Simulation summary

Formula & Space group & System & Method & Remark & Result & experimental value \\
\hline
Ag2S & Fm-3m & - & rSCAN & doubtful & frequency of the lowest Γ-point optical mode (negative values denote imaginary frequencies) 39.97 cm-1 & - \\
cubic barium silicide & - & - & rSCAN & - & calculated E_g (direct) 0.180 eV & BaSi2 (Pnma): smallest direct gap = 1.39 eV (film, 500 nm, 295 K, direct absorption edge from photocurrent spectrum) \\
NaTi6Cr2O13 & R-3 & - & PBE+U & - & maximum spin magnetic moment on a single atom 2.890 μ_B & - \\
Hf2ZrSi3N8 & P1 & - & optB88-vdW & - & hole effective mass (harmonic mean over directions) 1.540 m_e & - \\
Pd5InAs & P4/mmm & - & DFT-PBEsol & - & average volume per atom 16 A^3/atom & - \\
magnesium tin nitride (MgSnN2) & P3m1 & - & DFT-PBE & - & frequency of the lowest Γ-point optical mode (negative values denote imaginary frequencies) 128.5 cm-1 & - \\
Hg4PbSiP4 & Amm2 & 3 GPa & DFT-PBEsol & - & average volume per atom 20 A^3/atom & - \\
TiSiC2 & P3m1 & - & DFT-r2SCAN & - & bulk modulus B 193 GPa & - \\
MgSn3O4 & Cm & ε_[001] = +1.2%, uniaxial & SevenNet-l3i5+D3(BJ) (machine-learned potential) & doubtful: it relaxed to a cell whose proportions differ from the given one's by over 8%; without LO-TO splitting & highest phonon wavenumber at q = 0 (without LO–TO splitting) 473 cm-1 & - \\
ordered Cd0.75Zn0.25Se & P3m1 & - & WC & - & average volume per atom 27 A^3/atom & - \\
ZrTa3Nb4N8 & P3m1 & 3 GPa & DFT-r2SCAN & - & volumetric change -0.886 % & - \\
gallium monophosphide (GaP) & - & constrained to the AlP lattice & PBE+D3 & - & calculated E_g 1.6 eV & unstrained GaP (zincblende, F-43m): band gap = 2.25 eV (300 K) \\
ordered W0.25Mo0.75N & P-3m1 & ε_[1-100] = +2%, uniaxial & DFT (LDA) & - & unit cell dimension a 2.854 Å; cell parameter along the c axis 11.21 Å; D_calc 11.23 g/cm³; mean NN distance 2.148 Å; shortest N–neighbor distance in the first coordination shell 2.144 Å; largest N–ligand distance in the first coordination shell 2.172 Å & - \\
HfNb5C3Ge3 & P3m1 & - & PET-OMat-S (machine-learned potential) & - & E_form 0.2 eV atom⁻¹ & - \\
ordered W0.4Mo0.6 & R-3m & 10 GPa & DFT-PBEsol & - & volumetric change -3.359 % & - \\
Li2Ag & P6/mmm & - & DFT-PBEsol & - & bulk modulus B 37 GPa & - \\
Al2GeSiO7 & Cm & (001) in-plane biaxial strain of +1% & HSE06@PBE & - & calculated E_g 5.3 eV & - \\
YAlN2 & P3m1 & - & DFT-PBEsol & - & frequency of the lowest Γ-point optical mode (negative values denote imaginary frequencies) 58.59 cm-1 & - \\
sodium cobalt oxide (NaCoO2) & P-3m1 & - & MACE-MPA-0 (machine-learned potential) & - & average volume per atom 10 A^3/atom & - \\
gamma-copper monoiodide & F-43m & - & GFN1-xTB (tight binding) & - & Voigt-Reuss-Hill Poisson ratio ν_VRH 0.356; aggregate compressional wave velocity V_P 3.772 km s⁻¹; isotropic aggregate V_S 1.785 km s⁻¹; Debye characteristic temperature from elastic data 193.1 K & longitudinal speed of sound = 2.797 km/s (zincblende, single crystal, 300 K, Hill average of single-crystal constants, ultrasonic pulse), Debye temperature = 181 K (zincblende) \\
SnGeSi2O8 & P1 & (001) in-plane biaxial strain of -1.2% & PET-OMAD-S (machine-learned potential) & - & strain-induced change in total energy 0.435 meV/atom; half-trace of the in-plane stress tensor (compression negative) -0.389 GPa & - \\
CaMn2PAs & P3m1 & 4 GPa & DFT-PBE & - & unit cell dimension a 3.967 Å; cell parameter along the c axis 6.727 Å; D_calc 4.634 g/cm³; mean NN distance 2.441 Å & - \\
Sb4S3Se3 & Pm & +1% uniaxial strain along [010], other dimensions held & r2SCAN+D3(BJ) & - & hole effective mass (harmonic mean over directions) 0.894 m_e & - \\
CoNi3GeSi3 & Pm & - & DFT-r2SCAN & - & DOS near E_F (about ±0.2 eV) 0.268 states/eV per atom & - \\
CaSi6 & Cmcm & - & DFT (LDA) & - & E_form -0.1 eV atom⁻¹ & - \\
cubic perovskite SrNbO3 & - & - & DFT-r2SCAN & doubtful: it includes the strain energy of another functional's geometry & E_form -3.0 eV atom⁻¹ & - \\
ReRu3 & P63/mmc & +0.75% biaxial strain in the (10-10) plane & DFT-PBEsol & - & DOS near E_F (about ±0.2 eV) 0.709 states/eV per atom; strain-induced change in total energy 3.428 meV/atom; half-trace of the in-plane stress tensor (compression negative) 5.523 GPa & - \\
K4ZnP2 & R-3m & (0001) in-plane biaxial strain of +1% & DFT-r2SCAN & - & frequency of the lowest Γ-point optical mode (negative values denote imaginary frequencies) 52.52 cm-1; mean clamped-ion dielectric constant 4.243; directionally averaged long-wavelength refractive index 2.060 & - \\
Cd2TeS & Cm & - & B3LYP & - & calculated E_g (direct) 1.955 eV & - \\
Fe5CoPtNi & P4/mmm & +1.6% strain along the [010] axis, no transverse cell relaxation & DFT-PBE & - & net magnetization 1.9 μB per atom & - \\
ordered Sc0.5In0.5N & P-1 & - & DFT-PBE & doubtful & hole effective mass (harmonic mean over directions) 0.651 m_e & - \\
weberite-type Y3TaO7 & C222_1 & (001) in-plane biaxial strain of +3% & MACE-MPA-0 (machine-learned potential) & - & average volume per atom 14 A^3/atom & unstrained Y3TaO7 (C2221): volume = 13.17 Å³/atom (diffraction) \\